First-principles data

| crystal | symmetry | system | theory | remark | result | expt. |
|---|---|---|---|---|---|---|
| Sc2Ge2Te5 | P-3m1, No. 164 | - | revTPSS | - | theoretical widest gap near the Fermi level 0.798 eV; theoretical gap between filled and empty levels 0.798 eV | - |
| CdI2 | - | Ga-on-Cd substitution in a sheet, 1 in 12 | BLYP+D3(BJ) | - | theoretical widest gap near the Fermi level 1.263 eV; theoretical gap between filled and empty levels 0.129 eV | - |
| SnBiSbTe4 | - | In-on-Sn substitution in a sheet, 1 in 4 | PBE | doubtful: the moment doesn't fit the electron count, so bands are partly filled on this k-mesh | theoretical widest gap near the Fermi level 0.271 eV; theoretical gap between filled and empty levels 0.000 eV | - |
| Cd2ZnS3 | Imm2, No. 44 | P-on-S substitution (next to 2 Cd and 2 Zn), 1 in 15 | PBEsol0 | doubtful | theoretical widest gap near the Fermi level 1.206 eV | - |
| Ge5Si | P3m1, No. 156 | Ga-on-Ge substitution (site 7 of 10), 2.5% Ga | HSE06 | - | theoretical widest gap near the Fermi level 0.413 eV; theoretical gap between filled and empty levels 0.000 eV | - |
| Hf2ZrTiO8 | I-42m | - | r²SCAN | - | theoretical widest gap near the Fermi level 3.803 eV; theoretical gap between filled and empty levels 3.803 eV | - |
| MnCr2O4 | I4_1md, No. 109 | neutral Cr-site vacancy, 28-atom cell | LDA | doubtful: the moment doesn't fit the electron count, so bands are partly filled on this k-mesh | theoretical widest gap near the Fermi level 0.561 eV; theoretical gap between filled and empty levels 0.000 eV | undoped MnCr2O4 (Fd-3m): band gap 2.5 eV (single crystal, 10 K, optical conductivity onset from reflectivity) |
| theta-Al2O3 | - | neutral Al-site vacancy (4-fold site), 30-atom cell | PBE0@PBE | - | theoretical widest gap near the Fermi level 4.090 eV; theoretical gap between filled and empty levels 1.984 eV; net spin moment of the cell 3 μB; largest spin moment on one atom 0.468 μB | undoped Al2O3 (θ, C2/m): band gap 7.4 eV |